First-principles data

formula & space group & system & expt. & method & V/N [Å³ per atom] \\
\hline
LiNbSe3 & C2/c & - & - & DFT (PBEsol) & 21.0 \\
cesium rubidium tin chloride CsRbSn$_{2}$Cl$_{6}$ & P4/mmm, No. 123 & at 2 GPa & - & SevenNet-0+D3(BJ) (machine-learned potential) & 31.6 \\
B-type scandium oxide & - & +3% [001] uniaxial strain & unstrained Sc2O3 (Ia-3): volume = 11.89 Å³/atom (296 K, diffraction) & DFT (PBEsol) & 11.1 \\
PtNiAl$_{3}$ intermetallic & P3m1, No. 156 & at 8 GPa & - & TPSS & 14.2 \\
TaNbCN & Pm & +2% biaxial strain in the (001) plane & - & PW91 & 11.6 \\
PbZnTe2 & R-3m & - & - & DFT (PBEsol) & 27.4 \\
face-centered cubic cobalt & - & - & volume = 11.17 Å³/atom (diffraction) & DFT-LDA & 10.1 \\
PbSnCl6 & R3 & - & - & PBE+D3(BJ) & 29.4 \\
fcc hafnium & - & - & Hf (P63/mmc): volume = 22.35 Å³/atom (diffraction) & DFT (PBE) & 22.6 \\
barium tin telluride Ba$_{3}$Sn$_{2}$Te$_{7}$ & I4/mmm, No. 139 & - & - & MACE-MPA-0 (machine-learned potential) & 38.5 \\
Pd7Ni2Cu19 & P4/mmm & - & - & DFT (PBE) & 12.8 \\
rock salt silver chloride & - & (001) plane strained biaxially by +2% & unstrained AgCl (Fm-3m): volume = 21.33 Å³/atom (diffraction) & GFN1-xTB (tight binding) & 22.2 \\
barium strontium titanium oxide Ba$_{2}$SrTi$_{3}$O$_{9}$ & Cmmm, No. 65 & - & - & DFT (PBEsol) & 12.3 \\
wurtzite zinc telluride & - & -1% [0001] uniaxial strain & unstrained ZnTe (P63mc): volume = 27.59 Å³/atom (diffraction) & PET-OMat-S+D3(BJ) (machine-learned potential) & 28.1 \\
tantalum niobium nitride TaNbN$_{2}$ & P$\bar{6}$m2, No. 187 & - & - & DFT (PBE) & 10.7 \\
cubic Rb$_{3}$Bi & - & - & - & DFT (PBEsol) & 44.3 \\